First-principles data

Task: estimate the r2SCAN meta-GGA result for Cs3AuF6 (P-1, no. 2) (at 4 gigapascals).
Answer: calculated lowest direct bandgap 1.740 eV

Q: What does HSE06+D3(BJ) give for AsF4 (P1, no. 1) (at 4.5 gigapascals)?
A: The calculated lowest direct bandgap is 7.133 eV.

Task: estimate the r2SCAN meta-GGA result for ScInAl2N4 (P2/m, no. 10) (+2% biaxial strain in (001), no Poisson relaxation).
Answer: calculated lowest direct bandgap 2.292 eV

Task: estimate the BLYP result for In2GaAlP4 (R3m, no. 160).
Answer: calculated lowest direct bandgap 0.868 eV

Q: What does PBE0 give for MgAg2SnTe4 (I-4, no. 82) (+1.2% uniaxial deformation along [100])?
A: The calculated lowest direct bandgap is 1.707 eV.

Task: estimate the DD-r2SCANH result for MgZnTe2 (R3m, no. 160) (biaxial ε∥ = +1.5%, (0001) plane).
Answer: calculated lowest direct bandgap 2.404 eV

Task: estimate the HSE06 hybrid DFT result for cadmium silicon phosphide chalcopyrite.
Answer: calculated lowest direct bandgap 2.038 eV
Measurements on it find a smallest direct gap of 2.71 eV (chalcopyrite, 90 K, thermoreflectance).

Task: estimate the DD-r2SCANH result for RbK2TeF (P4/mmm).
Answer: calculated lowest direct bandgap 4.149 eV

Q: What does GLLB-SC give for sphalerite (zinc sulfide) (biaxial ε∥ = -3%, (111) plane)?
A: The calculated lowest direct bandgap is 3.655 eV.
In the lab, unstrained ZnS (sphalerite, F-43m) shows a band gap of 3.67 eV.

Task: estimate the rVV10 result for GeO2 (P-3m1).
Answer: calculated lowest direct bandgap 2.481 eV
When GeO2 (rutile, P42/mnm) is measured, the band gap is 4.68 eV (10 K, optical absorption).

Task: estimate the HSE06 hybrid DFT result for BiAlO3 (R3c, no. 161) (with the lattice vectors of InAlO3).
Answer: calculated lowest direct bandgap 3.886 eV

Q: What does HISS give for CaSc2ZrO6 (R3)?
A: The calculated lowest direct bandgap is 7.104 eV.

Q: What does DFT (PBEsol) give for MgZnO2 (R3m, no. 160)?
A: The calculated lowest direct bandgap is 1.599 eV.
When MgZnO2 (alloy, P63mc) is measured, the band gap is 4.5 eV (film).

Task: estimate the HSE06 hybrid DFT result for Tl2ZrF6 (P-3m1, no. 164).
Answer: calculated lowest direct bandgap 6.286 eV

Q: What does M05-2X give for Ba2ScBiO6 (R-3, no. 148) (biaxial ε∥ = -1%, (0001) plane)?
A: The calculated lowest direct bandgap is 7.100 eV.

Q: What does DFT-LDA give for AgCNS (C2/c, no. 15) (at 12 gigapascals)?
A: The calculated lowest direct bandgap is 1.784 eV.